Simulation summary

zinc telluride (F-43m)
functional: PBE+U
mean atomic volume: 29.7 Å³ per atom
measured: volume 28.22 Å³/atom (diffraction)

Mo4S7Se (Pm), As substituting for S (site 2 of 7), 7.14% As
functional: PBE+D3(BJ)
calculated largest spacing between adjacent energy levels near the Fermi level: 0.384 eV
calculated ε(lowest unoccupied) − ε(highest occupied): 0.000 eV

ordered Sn<sub>0.125</sub>Si<sub>0.875</sub>C (F-43m)
functional: LDA
bulk modulus K: 216 GPa

HfMn<sub>2</sub> (P6<sub>3</sub>/mmc)
functional: PBEsol
ΔE<sub>f</sub>: -0.30 eV/atom
measured: formation enthalpy -61 kJ/mol (give or take 0.021, by direct synthesis calorimetry)

C15 CaPt<sub>2</sub> (Fd-3m), neutral Va<sub>Ca</sub> defect, supercell of 24 atoms
functional: PBEsol
density of states within about 0.4 eV of the Fermi energy: 0.543 states/eV per atom

TiSe2, sheet
functional: r2SCAN+rVV10
WF: 5.41 eV

Cs2CuF6 (Fm-3m), O substituting for F, 16.7% O
functional: PBEsol
remark: doubtful
density of states within about 0.4 eV of the Fermi energy: 0.806 states/eV per atom
net magnetic moment of the simulation cell (spin only): 0.000 Bohr magnetons
largest atomic spin magnetic moment: 0.000 Bohr magnetons
near-E<sub>F</sub> spin polarization: 14.42 %

Ga2AlAsN2 (Pm)
functional: PBEsol
remark: doubtful: the cells may differ in a second way, such as a distortion that only some of them made, so their differences needn't come from the stated change
density of states within about 0.4 eV of the Fermi energy: 0.104 states/eV per atom

niobium monoxide (Pm-3m), Ta<sub>Nb</sub> defect, substitution level 1/12
functional: PBEsol
substitutional energy: 0.12 eV

(11-20)-oriented hafnium mononitride surface (P6<sub>3</sub>/mmc), 9.4 Å slab
functional: PBEsol
DOS at E<sub>F</sub>: 0.652 states/eV per atom

scotlandite (lead(II) sulfite), (0 1 0) facet, 8.1 Å slab
functional: LDA
ionisation energy: 5.90 eV

Ga2AlN3 (P3m1), (11-20) surface, 4.7 Å film
functional: PBEsol
calculated band gap: 1.36 eV
measured: Ga2AlN3 (alloy, P63mc): band gap 4.09 eV (film, photoluminescence peak)

LiFe2ZnAs2 (Pmma), (110) surface, 3.8 Å film
functional: MACE-MPA-0 (machine-learned potential)
γ<sub>surf</sub>: 0.97 J m⁻²

tungsten disulphide (P6<sub>3</sub>/mmc), neutral Li<sub>i</sub> defect, W-rich environment, 24 atoms per supercell
functional: PBE
remark: doubtful: it includes the strain energy of another functional's geometry
energy of formation: 0.01 eV

YbBiSb (Amm2)
functional: PBE
ΔE<sub>f</sub>: -0.57 eV/atom

chalcopyrite MgSiN2 (I-42d), neutral N interstitial, 32-atom cell
functional: r2SCAN
largest displacement of a host atom: 0.629 angstrom

Ga<sub>2</sub>NAs (P3m1)
functional: r2SCAN
density of states within about 0.4 eV of the Fermi energy: 0.085 states/eV per atom

wurtzite CdS (P63mc), (11-20) surface, 4.2 Å film
functional: PBE
ionisation energy: 6.16 eV
measured: CdS (P63mc): ionisation energy 7.21 eV

(1 0 0)-oriented ordered In<sub>0.25</sub>Ga<sub>0.25</sub>Al<sub>0.5</sub>N surface (I-4), 11.3 Å slab
functional: PBE0@PBE
ionisation energy: 5.95 eV

TiW (P21/m), (100) surface, 10.9 Å film
functional: EAM (force field)
γ<sub>surf</sub>: 2.30 J m⁻²

SrRu<sub>2</sub>As<sub>2</sub> (I4/mmm)
functional: r2SCAN
density of states within about 0.2 eV of the Fermi energy: 0.331 states/eV per atom

Fe<sub>2</sub>PdCo<sub>3</sub>Ni<sub>3</sub> (P31m)
functional: LDA
remark: doubtful: it includes the strain energy of another functional's geometry
ΔE<sub>f</sub>: 0.07 eV/atom

Zn6S3SeTe2 (Pmm2), neutral H interstitial, 24-atom cell, from the pure elements
functional: revPBE+D3(BJ)
energy of formation: 1.91 eV

ZnGeO<sub>2</sub> (Pm)
functional: PBEsol
Debye temperature from elastic wave velocities: 258.9 K